Simulation summary

Hg1 S1 Te4 Zn4 in R3m, uniaxial strain ε = -0.5% along [1-100] by r2SCAN+D3(BJ) => theoretical energy gap 0.23 eV
C2 Cu1 N2 Se2 in P-1 by r2SCAN+D3(BJ) => theoretical energy gap 0.37 eV
Al2 B2 Ga2 P1 Sb5 in C2 by M06 => theoretical energy gap 1.17 eV
Ag2 La1 Te4 Y1 in P2₁ by HSE06 hybrid DFT => theoretical energy gap 1.43 eV
Au1 Ga1 S4 Sn1 in I-4 by WC => theoretical energy gap 0.83 eV
Cu1 Na2 S4 Sb1 in I-42m by HSE06 hybrid DFT => theoretical energy gap 1.95 eV
Mo3 S1 Se4 Te1 in Cm, -2.4% (100) biaxial strain by optB86b-vdW => theoretical energy gap 0.79 eV
Ag2 C4 K1 N4 Na1 in P2/m, at a pressure of 8 GPa by r2SCAN meta-GGA => theoretical energy gap 2.44 eV
Pb3Ge5 in Amm2, on the lattice of Sn3Ge5 by HSE06 hybrid DFT => theoretical energy gap 0.00 eV
As4 Ge3 in P-43m, keeping the Sn₃As₄ lattice by HSE06 hybrid DFT => theoretical energy gap 0.33 eV
Cd2 Mg5 Te7 in R3m by DFT (PBEsol) => theoretical energy gap 1.55 eV
Au1 Ca1 Ge1 in P6₃/mmc by HISS+SOC => theoretical energy gap 0.00 eV
Ba2 Ga1 Pt3 in Pmm2 by r2SCAN meta-GGA => theoretical energy gap 0.00 eV
Cs1 Rh1 Se2 in R3m by HSE06 hybrid DFT => theoretical energy gap 1.86 eV
silver lanthanum double molybdate (LaAgMo₂O₈) in I-4, ε_biax = +3% in the (001) plane, all other strains zero by r2SCAN meta-GGA => theoretical energy gap 3.02 eV
Al3 B1 N4 in P-43m, at a pressure of 6 GPa by rMGGAC => theoretical energy gap 4.20 eV
Au2 Cd1 S2 Se1 Si1 Te1 in Cm by DFT (PBEsol) (remark: doubtful: it relaxed to a cell whose proportions differ from the given one's by over 8%) => theoretical energy gap 0.07 eV
ZnTlAlSe3Te in P1 by B3LYP => theoretical energy gap 1.63 eV
As1 Bi1 Te3 in P2₁/m by HSE06 hybrid DFT => theoretical energy gap 0.86 eV
Ge1 Sn1 Te3 in P-31m by HSE12 => theoretical energy gap 0.00 eV
Ag3Al2GaO6 in C2/m by DFT (PBEsol) => theoretical energy gap 1.26 eV
Al2 In3 P2 Sb3 in R3m, -3% (0001) biaxial strain by HSE06 hybrid DFT => theoretical energy gap 0.28 eV
4Ha-tantalum(IV) selenide, -1% (0001) biaxial strain by HISS+SOC => theoretical energy gap 0.00 eV [experimental value: unstrained TaSe2 (P63/mmc): band gap 0 eV (a metal, no gap)]
ordered CdSe₀.₅Te₀.₅ in Pmc2₁ by SCAN0 => theoretical energy gap 2.36 eV